Computed values

| Compound | Symmetry | Case | Theory | Remark | Result | expt. |
|---|---|---|---|---|---|---|
| tetragonal SrHfO3 | - | - | HSE06 | - | computed energy band gap 5.66 eV | SrHfO3 (cubic perovskite, Pm-3m): band gap = 6.1 eV |
| w-AlN | - | uniaxial strain ε = +1% along [0001] | PBEsol | - | atomic volume 10.7 Å³/atom | unstrained AlN (P63mc): volume = 10.43 Å³/atom (diffraction) |
| WS2 | - | 2D slab, under an in-plane biaxial strain of -2% | SevenNet-0 (machine-learned potential) | - | frequency of the lowest Γ-point optical mode (negative values denote imaginary frequencies) 216.1 cm^-1 | - |
| HfNb5N6 | P-6m2 | - | PET-MAD-S 1.6 (machine-learned potential) | without LO-TO splitting | highest optical phonon frequency at Γ 681 cm^-1 | - |
| WCrS2Se2 | P3m1 | - | PET-MAD-S 1.6+D3(BJ) (machine-learned potential) | - | atomic volume 18.5 Å³/atom | - |
| ordered Sn0.5Ge0.5Bi2Te4 | - | 2D slab | rev-vdW-DF2 | - | computed direct gap Eg,dir 1.011 eV | - |
| CdNaO2 | P4/mmm | - | PBEsol | - | computed energy band gap 0.00 eV | - |
| SnO | - | 2D slab, under an in-plane biaxial strain of -1% | PBE | - | electron affinity (EA) 2.38 eV | - |